Pb2Ge2PAs3 (C2) by r2SCAN => volume 25.8 Å^3/atom
SrCaNBr (P2/m) by LDA => volume 21.1 Å^3/atom
K2PbCl6 (P-3m1) by r²SCAN+rVV10 => volume 27.6 Å^3/atom
AlGeS₂ (R3̄m) by PBEsol => volume 19.4 Å^3/atom
BaSiTe₃ (C2/m) by r2SCAN => volume 36.7 Å^3/atom
NbAg (P4/nmm) by HSE06 => volume 17.7 Å^3/atom
Ca₃NbSn₂O₉ (P3̄m1) by MACE-MPA-0 (machine-learned potential) => volume 13.5 Å^3/atom
HgGa₂S₂Se₂ (C2), P = 1 GPa by PBEsol => volume 23.2 Å^3/atom
Cu3Au-type MnNi₃, +2% [110] uniaxial strain by PET-OMat-S (machine-learned potential) => volume 11.3 Å^3/atom [lab value: unstrained MnNi3 (Pm-3m): volume = 11.60 Å³/atom (diffraction)]
Ag₄S₅O (C2) by vdW-DF2 (remark: doubtful: it relaxed to a cell whose proportions differ from the given one's by over 8%) => volume 21.6 Å^3/atom
ScHfW₄ (F4̄3m) by PET-OMAD-S (machine-learned potential) => volume 18.0 Å^3/atom
Ag4Sn2S2Te3Se (P1) by PBEsol => volume 28.2 Å^3/atom
BaRh₂O₆ (P3̄1m) by MACE-MPA-0 (machine-learned potential) => volume 15.6 Å^3/atom
Ba₂Y₂Zn₃Ag₅ (P1) by r2SCAN => volume 24.6 Å^3/atom
Ti₃TeO₅ (P31m) by GFN1-xTB (tight binding) (remark: doubtful: it relaxed to a cell whose proportions differ from the given one's by over 8%) => volume 13.0 Å^3/atom
argutite (GeO₂), +2% [110] uniaxial strain by r²SCAN-L => volume 9.6 Å^3/atom [lab value: unstrained GeO2 (P42/mnm): volume = 9.22 Å³/atom (diffraction)]